Computed values

crystal  symmetry  system  experiment  theory  remark  result
YLuO3  R32  -  -  GGA-PBE  -  volume per atom 14 Å3/atom
GeBi<sub>2</sub>Te<sub>4</sub>  R3m  atomically thin sheet, number of layers: 1  -  rev-vdW-DF2  -  average nearest-neighbour interatomic distance 3.028 Å; thickness t measured between outermost atomic centres 11.32 Å; a 4.307 Å
(11-20) FeCo<sub>2</sub> surface  P-3m1  film 4.9 angstroms in thickness  -  GGA-PBEsol  -  calculated band gap 0.0 eV
AgCuNiSn  F-43m  -  -  GGA-PBE  -  DOS within ~0.2 eV of E<sub>F</sub> 0.417 states/eV per atom; Fermi velocity averaged over the Fermi surface 7.994 10⁵ m/s; Hill-averaged shear modulus G<sub>H</sub> 25.33 GPa; Young's modulus E in the Hill approximation 70.83 GPa; stiffness matrix element C11 124.3 GPa; stiffness matrix element C12 112.0 GPa
SnSSe  P3m1  atomically thin sheet, number of layers: 1  -  optB88-vdW  -  energy of cleavage 0.4 J/m^2
(110) MoCrAl surface  I4mm  film 6.5 angstroms in thickness  -  GGA-PBE  doubtful: it includes the strain energy of another functional's geometry  surface formation energy 2.1 J/m^2
InGa<sub>2</sub>Al<sub>2</sub>As<sub>4</sub>P  Cm  -  -  MACE-MPA-0 (machine-learned potential)  -  B<sub>0</sub> 70 GPa
CoCuSn<sub>2</sub>  P-3m1  neutral V<sub>Co</sub> defect, 36 atoms/cell  -  GGA-PBEsol  -  DOS within ~0.4 eV of E<sub>F</sub> 0.616 states/eV per atom
NiO (nickel monoxide)  P4<sub>2</sub>/mmc  (101) surface, film 7.3 angstroms in thickness  -  rigid-ion Morse (force field)  -  surface formation energy 0.9 J/m^2
Al2PAs  Cm  neutral P vacancy (site 1 of 3), 36-atom cell, from the pure elements  -  PW91  doubtful: it includes the strain energy of another functional's geometry  formation enthalpy 4.1 eV
Mg<sub>3</sub>CdZn<sub>2</sub>O<sub>6</sub>  P3m1  neutral V<sub>Mg</sub> defect (site 1 of 3), 36 atoms/cell  -  GGA-PBE  -  total magnetic moment per cell 1.998 μ_B; maximum site-projected spin moment 0.358 μ_B
Pb<sub>3</sub>ZrTi<sub>2</sub>O<sub>9</sub>  P4mm  neutral V<sub>O</sub> defect (site 1 of 6), 30 atoms/cell  -  r2SCAN0  doubtful  calculated widest gap in the density of states around E<sub>F</sub> 2.531 eV
YAu<sub>4</sub>In  F-43m  -  -  GGA-PBEsol  doubtful: it includes the strain energy of another functional's geometry  ΔE<sub>f</sub> -0.5 eV per atom
PbS (lead sulphide)  P6<sub>3</sub>mc  (10-10) surface, film 7.1 angstroms in thickness  PbS (Fm-3m): ionisation energy 5 eV (photoemission threshold)  r2SCAN meta-GGA  -  ionization energy 5.2 eV
NiPtAg<sub>6</sub>Cu<sub>8</sub>  Pm  -  -  GGA-PBEsol  -  average bond length from Pt to its 12 closest atoms 2.691 Å; average bond length from Ni to its 12 closest atoms 2.673 Å
antifluorite lithia  -  Pb<sub>Li</sub> defect, 1/16 substitution  undoped Li2O (Fm-3m): optical gap 6.6 eV (optical absorption)  PW91  -  calculated widest gap in the density of states around E<sub>F</sub> 2.110 eV; calculated ε(lowest unoccupied) − ε(highest occupied) 0.000 eV